r2SCAN-L gives B3Ru2 [P6_3/mmc, No. 194] (pressurized to 5 GPa) a volume of 9.3 Å3/atom. As measured, B3Ru2 (P63/mmc) at ambient pressure has a volume of 9.36 Å³/atom (diffraction).

HSE06 predicts that α-MoNiO4 (remark: doubtful) has a m_h* (harmonic average over directions) of 1.559 m₀.

PET-MAD-S 1.6 (machine-learned potential) predicts that CdMg2Se4Sn [C2/m, No. 12] has a volume of 22.9 Å3/atom.

HSE06 gives ordered Sc2MnFeSi1.5Ge0.5 [Pm, No. 6] (under biaxial strain of -1.5% in the (010) plane) a net magnetization of 1.08 Bohr magnetons per atom.

r2SCAN predicts that Ca2Ni3P [R-3m, No. 166] has a DOS within ~0.2 eV of E_F of 0.500 states/eV per atom.

r2SCAN gives In2Ga4AlAs7 [R3m] a m_h* (harmonic average over directions) of 0.114 m₀.

PBEsol gives Ag2CuS2 [P2_1/c, No. 14] (pressurized to 4 GPa) a theoretical E_g of 0.00 eV.

B3PW91 predicts that perovskite CdO3Ti [Pnma, No. 62] has a theoretical E_g of 3.97 eV. As measured, it has a band gap of 2.8 eV (powder, diffuse reflectance).

PET-MAD-S 1.6 (machine-learned potential) gives AgAlCuPt [Pmmm, No. 47] (under biaxial strain of +1.6% in the (001) plane) a strain energy E_s of 4.740 meV atom⁻¹ and an average in-plane stress (tensile positive) of 3.206 GPa.

SCAN gives CrCsTe2 [R3m, No. 160] an enthalpy of formation of -0.73 eV/atom.

PBEsol predicts that CoGdPbSi2 [Aem2, No. 39] (pressurized to 5 GPa) has a DOS within ~0.2 eV of E_F of 0.428 states/eV per atom, a DOS spin polarization near E_F of -8.45 % and a maximum atom-resolved spin moment of 6.907 μB.

HSE06 gives Ir5Ni7 [P3m1, No. 156] a DOS within ~0.4 eV of E_F of 0.399 states/eV per atom, a DOS spin polarization near E_F of -0.84 % and a maximum atom-resolved spin moment of 1.235 μB.

r2SCAN gives CuInSe2 [R-3m, No. 166] ((0001) biaxial strain, ε_∥ = +3%, ε_⊥ = 0) an average nearest-neighbor distance ⟨d_NN⟩ of 2.751 Å, a shortest In–neighbor distance in the first coordination shell of 2.846 Å and a longest In–neighbour distance in the first coordination sphere of 2.846 Å.

HSE06 predicts that Ag3Cd [Pm-3m] (on the lattice of Ag3In) has a DOS within ~0.2 eV of E_F of 0.224 states/eV per atom.

PBEsol gives BCa2Pd6 [Fm-3m, No. 225] a min. optical phonon freq. at Γ (imag. as negative) of 102.2 cm-1.

r2SCAN predicts that ordered In0.8Al0.1Ga0.1P0.6As0.4 [C2, No. 5] has a conduction-band effective mass of 0.07 m₀.

TASK predicts that As2BGa2P [Imm2, No. 44] has a m_h* (harmonic average over directions) of 0.200 m₀.

PBEsol+DMFT predicts that Al5FeHf [P4/mmm, No. 123] (under biaxial strain of -1.2% in the (110) plane) has a maximum PM-phase persistent d-shell moment of 0.203 μB, a largest instantaneous d-electron local moment of 1.628 μB and a QP mass enhancement of 1.178.

MACE-MPA-0+D3(BJ) (machine-learned potential) gives K3AsP2 [C2/c] (remark: without LO-TO splitting) a highest phonon wavenumber at q = 0 (without LO–TO splitting) of 384 cm-1.

PBEsol gives HgPb2S4Sn [Pmm2, No. 25] a volume of 23.8 Å3/atom.

rev-vdW-DF2 gives bcc Nb (under biaxial strain of +1.6% in the (110) plane) a DOS within ~0.2 eV of E_F of 1.571 states/eV per atom, an average v_F of 5.386 10⁵ m/s, a strain energy E_s of 3.372 meV atom⁻¹ and an average in-plane stress (tensile positive) of 1.412 GPa.

r2SCAN-L gives LaScPd2InGa [P2/m] a theoretical E_g of 0.00 eV.

PBEsol+D3 predicts that BaSr3O3 [R3m] has a theoretical E_g of 0.42 eV.

r2SCAN gives Al6CuIr2Ni [Amm2, No. 38] (pressurized to 2.5 GPa) a power reflection coefficient at 589 nm of 42.05 %, a real part of the complex refractive index at 589 nm of 2.989, an imaginary refractive index (589 nm) of 2.172, a real part of the complex refractive index at 193 nm of 1.944 and an imaginary refractive index (193 nm) of 2.363.

r2SCAN+D3(BJ) gives AsSiTe2Ti2 [P-4m2, No. 115] an enthalpy of formation of -0.73 eV/atom.

LDA gives Ti4CoHg3 [P4/mmm] (remark: doubtful: it includes the strain energy of another functional's geometry) an enthalpy of formation of -0.18 eV/atom.

PBEsol0 gives CaP2SrZn [Cmc2_1, No. 36] a theoretical E_g of 2.17 eV.

r2SCAN predicts that Ru3Si2Zn [P4/mmm, No. 123] (pressurized to 9 GPa) has a volume strain ε_V of -3.381 %.

MGGAC predicts that Cl4MnSr [P2/m, No. 10] has a net magnetization of 0.83 Bohr magnetons per atom.

HSE06 gives F6ScTl [R-3, No. 148] (remark: doubtful: it includes the strain energy of another functional's geometry) an enthalpy of formation of -3.02 eV/atom.

HSE06 gives Ba6SSe3Te2 [C2/m, No. 12] (under biaxial strain of -0.8% in the (100) plane) a theoretical E_g of 2.46 eV.

r2SCAN+rVV10 predicts that Ca2O4W [I4/mmm, No. 139] (remark: doubtful: it includes the strain energy of another functional's geometry) has an enthalpy of formation of -2.71 eV/atom.